Simulation summary

When the (0001) surface of Mo3TlTe3 (space group P63/m) (4.6 Å film) is calculated with DFT (PBEsol), the surface energy per unit area is 0.93 J m-2.
We ran DFT (PBE) on a (001) slab of Ta$_2$WSi$_6$ (space group C222) (6.6 Å thick film) and found that its work function φ is 4.10 eV.
We ran DFT (PBEsol) on a (100) slab of Ga$_4$AlAs$_5$ (space group Imm2) (6.0 Å thick film) and found that its theoretical direct band gap is 0.474 eV. In the lab, Al0.2Ga0.8As (alloy, F-43m) shows a band gap of 1.76 eV (film, low temperature, -400 mV bias, photocurrent onset).
When the (010) surface of PdNiSi2 (space group Pmn21) (16.1 Å film) is calculated with vdW-DF, the theoretical band gap is 0.00 eV.
When a $\mathrm{Ti_{Y}}$ center in LaYAl$_2$O$_6$ (space group R32) (1-in-4 replacement) is calculated with DFT-LDA (remark: doubtful: it includes the strain energy of another functional's geometry), the energy of substitution is 4.32 eV.
When a nanosheet of GeSb$_2$Te$_4$ (GST-124) (space group R3m) (2-layer stack) is calculated with rev-vdW-DF2 (remark: doubtful), the work function φ is 5.30 eV.
We ran HSEsol on a (010) slab of GeSc$_2$SeTe$_3$ (space group Imm2) (5.7 Å thick film) and found that its theoretical direct band gap is 1.529 eV.
We ran HSE06@PBE on rhombohedral perovskite BiAlO$_3$ and found that its theoretical largest E$_g$ near the Fermi energy is 4.049 eV and its theoretical gap between the highest occupied and lowest unoccupied levels is 4.049 eV.
When MnFe$_3$Co$_4$P$_4$ (space group Pm) is calculated with DFT (PBEsol), the formation energy is -0.67 eV atom⁻¹.
We ran DFT (PBE) on Fe$_5$PtNi$_4$ (space group P2/m) and found that its mean density of states in a window of roughly ±0.4 eV centred on E$_F$ is 0.776 states/eV per atom, its spin polarization around the Fermi energy is -46.21 % and its largest atomic spin magnetic moment is 2.695 μB.
We ran AM05 on a $\mathrm{As_{Sn}}$ center in Cu$_2$SnBi (space group P$\bar{6}$m2) (1-in-8 replacement) (remark: doubtful: it includes the strain energy of another functional's geometry) and found that its energy of substitution is 0.22 eV.
We ran DFT-LDA on a nanosheet of CuCl (copper monochloride) (space group P4$_2$/ncm) (2-layer stack) and found that its theoretical band gap is 2.26 eV. Experimentally, bulk CuCl (zincblende, F-43m) has a band gap of 3.42 eV (4 K, exciton absorption series).
We ran r2SCAN meta-GGA on a neutral $\mathrm{V_{Ti}}$ center in H-phase Ti$_2$CS (32-atom supercell) and found that its average outward movement of the atoms coordinating the defect site is 0.096 Å and its largest displacement of a host atom is 0.096 Å.
We ran DFT (PBE) on Sc$_3$BiO$_4$Se$_2$ (space group Amm2) and found that its orientationally averaged effective hole mass (harmonic average) is 0.726 m_0 and its highest phonon frequency at q = 0 for the cell used in the calculation is 627.4 cm-1.
We ran DFT-LDA on a (10$\bar{1}$0) slab of moncheite (platinum ditelluride) (10.5 Å thick film) (remark: doubtful: it includes the strain energy of another functional's geometry) and found that its surface energy per unit area is 0.78 J m-2.
We ran DFT (PBE) on Ta$_2$TiGe$_2$Si$_4$ (space group C222) and found that its mean atomic volume is 15.1 Å³/atom.
We ran SevenNet-0 (machine-learned potential) on Ti substituting for Cr in C15 NbCr2 (space group Fd-3m) (1 in 16) and found that its energy of substitution is 0.46 eV.
When the (11-20) surface of Mg4CdSe5 (space group R3m) (8.5 Å film) is calculated with DFT (PBE), the surface energy per unit area is 0.40 J m-2.
We ran DFT (PBEsol) on a (010) slab of V$_2$SbTeS (space group P2$_1$/m) (11.6 Å thick film) and found that its mean density of states in a window of roughly ±0.2 eV centred on E$_F$ is 0.771 states/eV per atom.
When a neutral Ir vacancy (site 2 of 2) in RhIr3O8 (space group Cmmm) (24-atom cell) is calculated with RPBE, the mean density of states in a window of roughly ±0.4 eV centred on E$_F$ is 0.529 states/eV per atom.
We ran r2SCAN meta-GGA on a nanosheet of WS$_2$ (tungsten(IV) sulfide) (space group P6$_3$/mmc) (1-layer-thick film) and found that its ionisation energy is 5.90 eV. Experiment gives WS2 (R3m) an ionisation energy of 5.74 eV (film, 1 layer).
When a (100) slab of tetragonal diiron arsenide (space group P4/nmm) (7.3 Å thick film) is calculated with DFT (PBE), the surface energy per unit area is 1.34 J m-2.
We ran PBE+D3(BJ) on a neutral $\mathrm{V_{Te}}$ center (site 2 of 2) in InGa$_3$Te$_2$S$_2$ (space group P3m1) (32 atoms per supercell, pure elements as reference) (remark: doubtful) and found that its formation energy is 2.18 eV.
When a (11$\bar{2}$0) slab of wurtzite zinc monosulfide (space group P6$_3$mc) (3.8 Å thick film) is calculated with DFT (PBE), the electron affinity is 3.21 eV. As measured, ZnS (cubic, F-43m) has an electron affinity of 3.9 eV (298 K).
We ran r2SCAN meta-GGA on the (10-10) surface of NiAs-type SnCu (space group P63/mmc) (7.1 Å film) and found that its mean density of states in a window of roughly ±0.2 eV centred on E$_F$ is 0.468 states/eV per atom.
When a (010) slab of Ni$_2$GeSi (space group P2$_1$/m) (6.8 Å thick film) is calculated with PW91, the mean density of states in a window of roughly ±0.2 eV centred on E$_F$ is 0.450 states/eV per atom.
We ran DFT (PBEsol) on a $\mathrm{Pb_{Al}}$ center in Ga$_3$AlN$_4$ (space group Pm) (1-in-4 replacement) and found that its cell length a is 5.217 Å, its b-axis lattice constant is 3.206 Å, its unit cell dimension c is 5.544 Å, its avg. dopant–NN distance (4 neighbors) is 2.259 Å and its per-atom volume change ΔV/V$_0$ is 4.110 %.
When a (010) slab of SiGe$_2$N$_4$ (space group P2$_1$/m) (7.6 Å thick film) is calculated with MS2, the electron affinity is 4.86 eV.
When CdGeI6 (space group P312) is calculated with r²SCAN+D3(BJ) (remark: doubtful), the mean density of states in a window of roughly ±0.2 eV centred on E$_F$ is 0.238 states/eV per atom.
We ran GFN1-xTB (tight binding) on Si$_3$C (space group P$\bar{4}$m2) and found that its mean density of states in a window of roughly ±0.4 eV centred on E$_F$ is 0.112 states/eV per atom.
When Cs$_5$Sr$_2$Sb$_3$ (space group I4/mmm) is calculated with DFT (PBEsol) (remark: without LO-TO splitting), the maximum zone-center phonon frequency (no LO-TO splitting) is 121 cm-1.
We ran WC on a (010) slab of Ga$_3$Al$_2$P$_4$As (space group Cm) (3.9 Å thick film) (remark: doubtful: it includes the strain energy of another functional's geometry) and found that its surface energy per unit area is 0.71 J m-2.